We ran PBE+D3(BJ) on ordered SnSSe$_{0.5}$Te$_{0.5}$ in P3m1 (P3m1 configuration, 30% heteroatomic pairs) and found that its cell volume per atom is 25.1 A^3/atom.

When the chromium zirconium nitride CrZr$_{2}$N$_{3}$ in I4/mmm is calculated with PBE, the ΔE$_{f}$ is -1.29 eV atom⁻¹.

When a 2D form of ordered W$_{0.5}$Mo$_{0.5}$S$_{2}$ (uniaxially strained in-plane by +1.5%, normal to a shortest lattice vector) is calculated with PBEsol (remark: without LO-TO splitting), the highest-frequency Γ mode without LO–TO splitting is 457 1/cm.

We ran rVV10 on the tin vanadium telluride Sn$_{2}$V$_{2}$Te$_{5}$ in P$\bar{3}$m1 and found that its mean density of states in a window of roughly ±0.2 eV centred on E$_{F}$ is 0.750 states/eV per atom, its spin polarisation in the vicinity of the Fermi level is 91.71 % and its highest spin magnetic moment among all atomic sites is 2.091 μB.

When HfZr2TiSi4 in Pmm2 is calculated with PBE, the mean density of states in a window of roughly ±0.2 eV centred on E$_{F}$ is 0.406 states/eV per atom.

Experiment gives Al2Cu (I4/mcm) a Poisson's ratio of 0.34 and a Debye temperature of 402 K (single crystal, from elastic constants, pulse-echo-overlap elastic constants at 4.2 K). When fluorite-type Al$_{2}$Cu in Fm$\bar{3}$m is calculated with PBE, the elastic modulus C$_{44}$ is 62.52 GPa, the ν$_{VRH}$ is 0.262, the longitudinal wave speed c$_{L}$ in a polycrystal is 6.563 km/s, the transverse elastic wave velocity in the polycrystal is 3.726 km/s and the elastic Debye temperature θ$_{D}$ is 487.1 K.

When ordered WSe$_{0.25}$Te$_{1.75}$ in Pm is calculated with rev-vdW-DF2, the cell parameter a is 6.070 Å, the unit cell dimension b is 3.506 Å, the cell parameter along the c axis is 14.04 Å, the density is 9.492 g/cm³, the ⟨d$_{NN}$⟩ is 2.690 Å and the interaxial angle β in the conventional cell is 90.04 deg.

As measured, unstrained BaTiO3 (tetragonal, P4mm) has a smallest direct gap of 3.05 eV (single crystal, 298 K, from k^2 extrapolation, optical absorption edge). We ran GW (G0W0@PBE) on orthorhombic perovskite barium titanate (+2.4% (001) biaxial strain) and found that its calculated minimum direct band gap is 4.066 eV.

When the barium zirconium titanium oxide Ba$_{3}$ZrTi$_{2}$O$_{9}$ in P$\bar{3}$m1 (applied [0001]–[1$\bar{1}$00] shear of +4.5%) is calculated with PET-MAD-S 1.6+D3(BJ) (machine-learned potential), the strain energy is 9.275 meV per atom and the τ is 5.034 GPa.

When the copper indium silicide CuInSi in I4mm is calculated with rev-vdW-DF2, the cell volume per atom is 17.4 A^3/atom.

When the potassium titanium sulfide KTiS$_{2}$ in R$\bar{3}$m (-1.5% (11$\bar{2}$0) biaxial strain) is calculated with PBEsol, the net spin moment is 0.22 Bohr magnetons per atom.

We ran LDA on Ca$_{3}$P$_{2}$ (calcium phosphide) in P$\bar{3}$m1 (+2% [11$\bar{2}$0] uniaxial strain, lateral dimensions fixed) and found that its hole effective mass (harmonic mean over directions) is 0.397 m_0, its strain energy is 2.741 meV per atom and its uniaxial stress σ (positive in tension) is 1.786 GPa.

When MnAl2O4 (Fd-3m) is measured, a = 8.258 Å (galaxite, spinel, 298 K, X-ray diffraction) and the density is 4.031 g/cm³ (spinel, X-ray density). We ran PBEsol on manganese aluminate spinel in Fd$\bar{3}$m and found that its cell parameter a is 8.184 Å, its density is 4.190 g/cm³ and its ⟨d$_{NN}$⟩ is 1.936 Å.

We ran LDA on berlinite aluminum phosphate in P3$_{1}$21 (+2% (0001) biaxial strain) and found that its conduction-band effective mass is 0.53 m_0.

We ran PET-OMat-S (machine-learned potential) on ordered Sn$_{0.5}$Si$_{0.5}$O$_{2}$ in Cmmm (using the SnGeO$_{4}$ cell parameters) and found that its G$_{VRH}$ is 89.78 GPa and its VRH Young's modulus is 221.1 GPa.

We ran CHGNet 0.3.0 (machine-learned potential) on matlockite (PbFCl) in P4/nmm and found that its minimum optical phonon frequency ω$_{min}$ at the Γ point (imaginary modes negative) is 44.48 1/cm.